- ZnTiO₃ (space group R3̄), on the lattice of CdTiO3: DFT-PBE (remark: without LO-TO splitting) highest Γ-point phonon frequency 626 cm-1
- hexagonal close-packed Li, -1% uniaxial strain along [11-20]: optB88-vdW (remark: without LO-TO splitting) highest Γ-point phonon frequency 319 cm-1
- Au₂ZnSiSe₄ (space group I4̄): DFT-PBEsol (remark: without LO-TO splitting) highest Γ-point phonon frequency 369 cm-1
- Mg2AsI (space group R3m): DFT-PBEsol (remark: without LO-TO splitting) highest Γ-point phonon frequency 344 cm-1
- alpha-GeTe, +1.5% biaxial strain in the (0001) plane: WC (remark: without LO-TO splitting) highest Γ-point phonon frequency 115 cm-1 [experiment: unstrained GeTe (rhombohedral, R3m): highest zone-centre phonon = 122 cm⁻¹ (A1 mode, Raman)]
- 1T-SnSe2 (space group P-3m1): PBE+rVV10L (remark: without LO-TO splitting) highest Γ-point phonon frequency 238 cm-1
- La₂Ag₃Cu₃Al₄ (space group Amm2): PET-OMAD-S (machine-learned potential) (remark: without LO-TO splitting) highest Γ-point phonon frequency 366 cm-1
- Pb₃Si (space group R3m): DFT-PBE (remark: without LO-TO splitting) highest Γ-point phonon frequency 256 cm-1
- Mg₇La (space group P4/mmm), +2% biaxial strain in the (001) plane: SevenNet-l3i5 (machine-learned potential) (remark: without LO-TO splitting) highest Γ-point phonon frequency 207 cm-1
- As₃Sb (space group Pm), at 2 GPa: DFT (LDA) (remark: without LO-TO splitting) highest Γ-point phonon frequency 214 cm-1
- Sc₂Zr₂Al₃ (space group P6/mmm): PET-MAD-S 1.6 (machine-learned potential) (remark: without LO-TO splitting) highest Γ-point phonon frequency 377 cm-1
- ordered Ge₀.₇₅Si₀.₂₅ (space group P3m1): Tersoff (force field) (remark: without LO-TO splitting) highest Γ-point phonon frequency 435 cm-1
- Sn2Si2CGe3 (space group Amm2): PET-OMat-S (machine-learned potential) (remark: without LO-TO splitting) highest Γ-point phonon frequency 601 cm-1
- B1 InN: DFT-PBE (remark: without LO-TO splitting) highest Γ-point phonon frequency 251 cm-1 [experiment: InN (F-43m): highest zone-centre phonon = 457 cm⁻¹ (film, Raman scattering)]
- BaPbHf₂O₆ (space group P4/mmm): DFT-PBEsol (remark: without LO-TO splitting) highest Γ-point phonon frequency 762 cm-1
- zinc-blende GaSb (space group F-43m), +2% biaxial strain in the (001) plane: SevenNet-l3i5 (machine-learned potential) (remark: without LO-TO splitting) highest Γ-point phonon frequency 171 cm-1 [experiment: GaSb (F-43m): highest zone-centre phonon = 226 cm⁻¹ (by Raman scattering, on a bulk sample)]